Computed values

1. monoclinic Mo$_{2}$STe$_{3}$ (C2/m, monoclinic), two-dimensional crystal, number of layers: 3: DFT-HSE06 (remark: doubtful) conduction band minimum below the vacuum level 4.18 eV
2. orthorhombic Co$_{5}$Mn$_{6}$Ni (Immm, orthorhombic), neutral manganese vacancy (V$_{Mn}$) (next to 7 Co and 1 Ni), 24-atom supercell: DFT-r2SCAN near-Fermi-level density of states (DOS, window half-width ≈ 0.4 eV) 0.701 states/eV per atom, spin polarization near the Fermi level 14.54 %, net magnetic moment of the simulation cell (spin only) 55.26 Bohr magnetons, maximum spin magnetic moment on a single atom 3.483 Bohr magnetons
3. rhombohedral As$_{3}$STe$_{4}$Y$_{8}$ (R$\bar{3}$m, rhombohedral), chlorine substituting for tellurium (Cl$_{Te}$) (site 2 of 2), 12.5% Cl-doped: DFT (LDA) near-Fermi-level density of states (DOS, window half-width ≈ 0.4 eV) 0.409 states/eV per atom
4. trigonal CHf$_{2}$N$_{2}$V (P3m1, trigonal), zirconium substituting for hafnium (Zr$_{Hf}$) (next to 6 N), 1 in every 8 substituted: DFT-r2SCAN (remark: doubtful: the cells may differ in a second way, such as a distortion that only some of them made, so their differences needn't come from the stated change) near-Fermi-level density of states (DOS, window half-width ≈ 0.4 eV) 0.359 states/eV per atom
5. GaAl4Sb5 (I-4m2), (100) surface, 6.5 Å film: DFT-HSE06 surface energy σ 0.64 J/m²
6. Rb2LiTiCl6 (P-3m1, #164), (10-10) surface plane, thickness t = 6.0 Å: DFT-r2SCAN VBM depth below vacuum 3.99 eV
7. monoclinic hafnium diselenide (C2/m, monoclinic): optB88-vdW (remark: doubtful) electron effective mass m* 0.41 mₑ
8. tetragonal Au$_{3}$V$_{2}$ (P4/nmm, tetragonal): DFT-HSE06 calculated band gap 0.00 eV
9. monoclinic Co$_{3}$Fe$_{2}$Ni$_{4}$ (C2/m, monoclinic): SevenNet-l3i5 (machine-learned potential) (remark: doubtful: it relaxed to a cell whose proportions differ from the given one's by over 8%) formation energy -0.06 eV/atom
10. A15 Nb$_{3}$Pt, ruthenium substituting for platinum (Ru$_{Pt}$), 25% Ru-doped: DFT-r2SCAN near-Fermi-level density of states (DOS, window half-width ≈ 0.4 eV) 0.908 states/eV per atom
11. hexagonal AgIn$_{3}$ (P$\bar{6}$m2, hexagonal): AM05 (remark: doubtful: it includes the strain energy of another functional's geometry) formation energy 0.04 eV/atom
12. trigonal Cl$_{6}$CrCsV (P312, trigonal): SCAN+rVV10 maximum spin magnetic moment on a single atom 3.014 Bohr magnetons
13. orthorhombic AgCu$_{9}$(110) surface (Pmmm, orthorhombic), thickness t = 8.3 Å: WC workfunction 4.73 eV
14. gamma-CdH$_{2}$O$_{2}$: DFT-r2SCAN a 6.575 Å, unit-cell edge length b 10.22 Å, unit-cell edge length c 3.428 Å; vs lab value: b = 10.223 Å (X-ray diffraction, on the paper's own axes)
15. monoclinic Ca$_{2}$CoO$_{6}$W (P2$_{1}$/c, monoclinic), neutral cobalt vacancy (V$_{Co}$), 40-atom supercell: PBE0-1/3 net magnetic moment of the simulation cell (spin only) 11 Bohr magnetons
16. monoclinic Mo$_{5}$Nb$_{2}$V$_{5}$ (C2/m, monoclinic), neutral molybdenum on the niobium site (Mo$_{Nb}$), 36-atom supercell, referenced to the pure elements: DFT-HSE06 (remark: doubtful: it includes the strain energy of another functional's geometry) energy of formation -0.20 eV
17. orthorhombic CaCuLaSSe$_{2}$ (Cmcm, orthorhombic), neutral lanthanum vacancy (V$_{La}$), 36-atom supercell, referenced to the pure elements: DFT-HSE06 (remark: doubtful: it includes the strain energy of another functional's geometry) energy of formation 8.91 eV
18. tetragonal AlCuNb(110) surface (I4mm, tetragonal), thickness t = 16.2 Å: MS1 (remark: doubtful: it includes the strain energy of another functional's geometry) surface energy σ 1.96 J/m²
19. Y2ZnAl (Amm2), neutral Y interstitial, 24-atom cell, from the pure elements: DFT (LDA) (remark: doubtful: it includes the strain energy of another functional's geometry) energy of formation 0.99 eV
20. monoclinic S$_{2}$Sb (C2/m, monoclinic), two-dimensional crystal, 1-layer: optB88-vdW conduction band minimum below the vacuum level 3.67 eV
21. Sn3Ge3Si2 (Pmm2), Tl substituting for Sn (next to 4 Si), 1 in 12: r²SCAN+rVV10 ΔE$_{sub}$ 0.90 eV
22. monoclinic MoSe$_{4}$Ti (Cm, monoclinic), two-dimensional crystal, number of layers: 3: r²SCAN+D3(BJ)-ATM workfunction 5.84 eV
23. tetragonal AgZr$_{5}$ (P4/mmm, tetragonal), neutral zirconium on the silver site (Zr$_{Ag}$), 24-atom supercell: HISS near-Fermi-level density of states (DOS, window half-width ≈ 0.4 eV) 0.940 states/eV per atom
24. trigonal titanium aluminide (P3m1, trigonal), hafnium substituting for titanium (Hf$_{Ti}$) (site 1 of 5), 1 in every 20 substituted: r²SCAN-L (remark: doubtful: it includes the strain energy of another functional's geometry) ΔE$_{sub}$ 0.25 eV
25. Ti2Co4Al3 (P-3m1), neutral Al vacancy (14-fold site), 36-atom cell: DFT-PBEsol near-Fermi-level density of states (DOS, window half-width ≈ 0.4 eV) 0.690 states/eV per atom, net magnetic moment of the simulation cell (spin only) 0.000 Bohr magnetons, maximum spin magnetic moment on a single atom 0.000 Bohr magnetons
26. tetragonal Nb$_{2}$VW (P4/mmm, tetragonal), iron substituting for vanadium (Fe$_{V}$), 1 in every 8 substituted: DFT-PBEsol (remark: not the ground state; doubtful) near-Fermi-level density of states (DOS, window half-width ≈ 0.4 eV) 1.093 states/eV per atom
27. Nb2W2S7Se (P1), neutral Se-on-S antisite (site 5 of 7), 24-atom cell: HSE06+D3(BJ) near-Fermi-level density of states (DOS, window half-width ≈ 0.4 eV) 0.333 states/eV per atom
28. hexagonal Mg$_{5}$Ni (P$\bar{6}$2m, hexagonal), cobalt substituting for nickel (Co$_{Ni}$), 1 in every 6 substituted: LAK (remark: doubtful: it includes the strain energy of another functional's geometry) ΔE$_{sub}$ 0.68 eV
29. rhombohedral Na$_{2}$O$_{6}$TeTi (R3, rhombohedral), sulfur substituting for oxygen (S$_{O}$) (site 2 of 2), 1 in every 18 substituted: DFT-r2SCAN calculated largest energy gap near the Fermi level 2.194 eV, calculated HOMO-LUMO gap 2.194 eV
30. Hf6Fe5Co (Immm), (001) surface, 13.2 Å film: DFT-PBEsol (remark: doubtful) maximum spin magnetic moment on a single atom 0.441 Bohr magnetons
31. orthorhombic CdS$_{2}$Zn(100) surface (Pna2$_{1}$, orthorhombic), thickness t = 10.2 Å: vdW-DF2 VBM depth below vacuum 6.27 eV
32. KLiZnTe2 (I-4m2), neutral Te-on-Zn antisite, 25-atom cell, from the pure elements: DFT-r2SCAN energy of formation 2.41 eV